DFT results

DFT (r2SCAN) run on monoclinic BaLa2Ir2H12Te (space group C2/m) finished: total magnetic moment per atom = 0.00 μ_B/atom
DFT (r2SCAN) run on rhombohedral TiO (space group R-3) finished: volume = 10.6 A^3/atom [measured: TiO (Fm-3m): volume = 9.11 Å³/atom (diffraction)]
DFT (r2SCAN) run on triclinic MgGe28MoTe6Se24 (space group P1) finished: formation enthalpy = -0.15 eV atom⁻¹
r²SCAN+rVV10 run on triclinic LiCa2ICl3F (space group P-1) finished: mass density = 2.45 g/cm³, formation energy ΔEcp relative to the most competing phases = 103 meV/atom, energy of cohesion = 4.19 eV atom⁻¹
hybrid DFT (HSE06) run on tetragonal SrSnO3 (space group I4/mcm) finished: total magnetic moment per atom = 0.00 μ_B/atom
HSE06+D3 run on rhombohedral Li2SrBiI (space group R-3m) finished: calculated minimum direct band gap = 2.39 eV, mass density = 5.12 g/cm³
DFT (r2SCAN) run on Nb3Ir5 (space group Amm2) finished: formation enthalpy = -0.58 eV atom⁻¹
r²SCAN+rVV10 run on rhombohedral PtTe2 (space group R-3m) finished: elastic shear modulus = 19 GPa, modulus of elasticity = 49 GPa